First-principles data

1. monoclinic Cu<sub>2</sub>GeS<sub>3</sub> [#9], uniaxial strain ε = -0.8% along [001]: DFT (LDA) calculated E<sub>gap</sub> 0.2 eV; vs measured: unstrained Cu2GeS3 (Cc): band gap 1.65 eV (powder, 295 K, quantum-efficiency edge)
2. RhKO<sub>2</sub> [#164]: DFT-r2SCAN electron band mass 1.08 m₀
3. ScSi<sub>2</sub>NbO<sub>8</sub> [#119]: DFT (LDA) heat of formation -3.3 eV per atom
4. ZrTaHf2 [Fm-3m]: SCAN heat of formation 0.2 eV per atom
5. AlAgCsF<sub>6</sub> [#5]: PBEsol+SOC calculated E<sub>gap</sub> 0.0 eV
6. BSe [#166]: PBEsol on HSE06 bands + SOC isotropically averaged electron mobility μ<sub>e</sub> at room temperature 472.8 cm2/V·s, electron mobility (⊥ c, 300 K) 514.8 cm2/V·s, c-axis component of the electron mobility tensor at room temperature 388.8 cm2/V·s, average in-plane electron mobility at room temperature (strain plane) 514.8 cm2/V·s, μ<sub>e</sub>,⊥(300 K) along the strain-plane normal 388.8 cm2/V·s, basal-plane μ<sub>p</sub> at room temperature 189.0 cm2/V·s
7. Ga<sub>2</sub>CdHf [#123]: DFT-PBEsol (remark: without LO-TO splitting) top zone-centre optical mode 196 1/cm
8. GaAl<sub>2</sub>In<sub>3</sub>P<sub>6</sub> [#12]: PET-OMat-S (machine-learned potential) atomic volume 19 Å^3/atom
9. VZrCN [I41md]: rSCAN density of electronic states g(E) within roughly 0.2 eV on either side of the Fermi level 0.574 states/eV per atom
10. AuLa<sub>2</sub>Sr [#99]: DFT-PBEsol (remark: doubtful) average v<sub>F</sub> 2.442 10⁵ m/s
11. TiSi<sub>3</sub>C<sub>4</sub> [#38], +2% biaxial strain in (001), no Poisson relaxation: WC calculated lowest direct band-gap energy E<sub>dir</sub> 1.650 eV
12. Lu<sub>2</sub>BaAs<sub>2</sub> [#139]: DFT-PBEsol (remark: without LO-TO splitting) top zone-centre optical mode 180 1/cm
13. Sr2NbSnO6 [I4/m]: r2SCAN+rVV10 atomic volume 13 Å^3/atom
14. CuCa<sub>2</sub>S<sub>3</sub> [#71]: DFT-r2SCAN atomic volume 21 Å^3/atom
15. Bi<sub>2</sub>Cu<sub>2</sub>O<sub>2</sub>SSe [#99]: HSE06+D3(BJ) lowest zone-center optical phonon frequency (negative if imaginary) 58.51 1/cm
16. B<sub>7</sub>N<sub>5</sub>P<sub>2</sub> [#119]: GFN1-xTB (tight binding) (remark: doubtful) electron band mass 1.69 m₀